First-principles data

LiBa3CeMgCd4As7 (R3m); r2SCAN meta-GGA; average volume per atom: 27.2 A^3/atom
SiC2 (silicon dicarbide) (P42/mmc); r2SCAN meta-GGA; formation energy from the elements: 0.51 eV per atom
MgSb2Te4 (R-3m); r²SCAN+rVV10; K_0: 33 GPa
YCuO3 (Pnma); r²SCAN+U+rVV10; mass density: 5.96 g/cm^3; energy above the lowest-energy combination of other phases: 61 meV atom⁻¹
PbSb2Te (R3m); HSE06 hybrid DFT (remark: without spin-orbit coupling); theoretical E_gap: 0.23 eV
CaZr2Ge2B2O12 (R-3), temperature: 300; Boltzmann equation in PET-MAD, on a structure that the potential relaxed and DFT didn't; mean LTC at room temperature (phonon Boltzmann equation, machine-learned force field): 7.89 W/m-K; lattice thermal conductivity along the most conductive direction at room temperature from the Boltzmann transport equation with a machine-learned potential: 9.62 W/m-K; smallest principal value of the MLIP-based BTE lattice thermal conductivity tensor at room temperature: 4.44 W/m-K; ratio of maximum to minimum directional lattice thermal conductivity at room temperature from the Boltzmann transport equation with a machine learning interatomic potential: 2.16; Tr(κ_L)/3 of the isotope-pure crystal at room temperature from the phonon Boltzmann equation with an ML interatomic potential: 8.03 W/m-K; average fractional linewidth Γ/ω at room temperature from the phonon BTE with an ML potential: 1.35 %
Mg2Ti3O8 (P-1), gap: G0W0, wavelength: 589, thickness: 500; an independent-particle absorption spectrum (r²SCAN, shifted to G0W0's gap); theoretical energy of the absorption threshold above the fundamental gap: 0.17 eV; refractive index at 589 nm: 2.08; birefringence Δn at 589 nm: 0.217
CdAs2 (cadmium diarsenide) (Pna21), temperature: 900, bands: hse06, carriers: electrons, doping: 19; perturbation theory (r²SCAN); optical dielectric constant (AMSET input): 10.6
Na4Bi2O (P2/m); vdW-DF3-opt2; magnetic moment: 0.00 μ_B/atom
Lu4Zr3O12 (111) surface (P-1); r²SCAN+rVV10; ionization energy: 6.37 eV
PbSnO3 (lead metastannate) (R3c); HSE06 hybrid DFT; theoretical E_g^dir: 3.77 eV; vs experimental value: PbSnO3 (Fd-3m): band gap = 2.8 eV (powder, UV-vis diffuse reflectance)
Mg2HfZr2 (I4/mmm); the Boltzmann equation for a metal (r²SCAN, scaled by Ziman's formula, with PBEsol's spin-orbit correction); phonon-limited resistivity at 77 K from the Ziman formula (r2SCAN, including any spin-orbit correction): 4.99 μΩ cm
Ti3MnFe8Ga4 (P4mm); r2SCAN meta-GGA; formation energy from the elements: -0.15 eV per atom
MgOs2O6 (P42/mnm), temperature: 300, grain: 50; Boltzmann equation in r²SCAN (remark: without scattering by spins); r2SCAN BTE lattice thermal conductivity at room temperature, averaged over x, y and z: 23.63 W/m-K; 300 K lattice thermal conductivity (LTC) in the lowest-κ direction from r2SCAN Boltzmann transport calculations: 23.17 W/m-K; anisotropy factor κ_lat(max)/κ_lat(min) at room temperature from the BTE with the r2SCAN meta-GGA: 1.06; r2SCAN orientationally averaged lattice thermal conductivity κ_lat for 50 nm grains at room temperature: 8.9 W/m-K
Co8Pt (I4/mmm); r2SCAN meta-GGA; formation energy from the elements: -0.02 eV per atom
PbLuMn2Te8 (Amm2); r²SCAN+rVV10; formation energy from the elements: -0.53 eV per atom
Cu2AuNbTe4 (P-42m), carriers: holes; full matrix elements in PBEsol, on HSE06's bands; mobility of holes computed using the full matrix elements: 740 cm2/V·s
Ba2AgInP2H2 (Pmna); HSE06 hybrid DFT; theoretical E_gap: 1.68 eV
Ca7Sn2Bi2 (R-3m), temperature: 900, bands: hse06, carriers: holes, doping: 19; strained cells' stresses (r²SCAN); AMSET input longitudinal modulus: 55 GPa
CsSrSbO3 (P3); r2SCAN meta-GGA; mass density: 4.85 g/cm^3; E_coh: 4.41 eV per atom
SrLaZnTl (F-43m); r2SCAN meta-GGA; magnetic moment: 0.00 μ_B/atom
BePt4S5 (P-4m2), temperature: 300; r2SCAN meta-GGA; largest principal value of the r2SCAN BTE lattice thermal conductivity tensor at room temperature: 57.09 W/m-K; direction-averaged phonon thermal conductivity of the isotopically pure crystal at room temperature from the Boltzmann transport equation with r2SCAN: 44.97 W/m-K; relative weight of four-phonon processes in the scattering of heat-conducting phonons at room temperature (r2SCAN Boltzmann transport): 7.0 %; MFP below which phonons contribute 50% of κ_lat at room temperature (r²SCAN, BTE): 145.5 nm; lattice thermal conductivity along the a axis at room temperature from the Boltzmann transport equation with r2SCAN: 57.09 W/m-K; r2SCAN lattice thermal conductivity κ_L in the b direction at room temperature from the phonon Boltzmann equation: 57.09 W/m-K
BaAg2Se2 (010) surface (Pnma); r²SCAN+rVV10; surface formation energy: 0.64 J/m²
WTc4Si3 (001) surface (I4/mcm); r2SCAN meta-GGA; WF: 4.53 eV
spinel zinc cobaltite (100) surface, non-spin-polarized; r2SCAN meta-GGA; ionization energy: 4.62 eV
TaAsS (011) surface (Immm); r²SCAN+rVV10; WF: 5.12 eV
Ti2Nb2W2Zn (I4mm); DFT-LDA; K_0: 188 GPa
ZnBe2Se3 (Imm2); r²SCAN+rVV10; magnetic moment: 0.00 μ_B/atom
Ba4SrRh2Pd2Ge4H5F (Imm2); r2SCAN meta-GGA; majority-minus-minority spin polarisation of the current: 0.00 %; smallest principal plasma frequency: 0.05 eV; largest principal value of the plasma frequency tensor: 3.08 eV; resistivity–MFP product: 31.9 10⁻¹⁶ Ω m²; resistivity–mean free path product along the most favorable axis: 21.1 10⁻¹⁶ Ω m²; square root of the Fermi-surface average of v_F²: 3.62 10⁵ m/s
MgTi3N4 (Pm-3m); r2SCAN meta-GGA; smallest eigenvalue of the plasma frequency tensor: 5.61 eV; ratio of the second-largest to the largest principal plasma energy: 1; solar-weighted absorptance of a planar surface: 48 %; visible light transmittance of a film 200 nm thick: 4 %; negative of the ratio of the real to the imaginary part of the permittivity at 555 nm: 0.00; reflectivity R(λ = 555 nm): 19 %
Sc4Sb3Se (Cmmm); r2SCAN meta-GGA; magnetic moment: 0.00 μ_B/atom
MgAl2S4 (magnesium thioaluminate) (Fd-3m); r²SCAN+rVV10; average volume per atom: 18.7 A^3/atom; vs experimental value: MgAl2S4 (Pnma): volume = 19.10 Å³/atom (diffraction)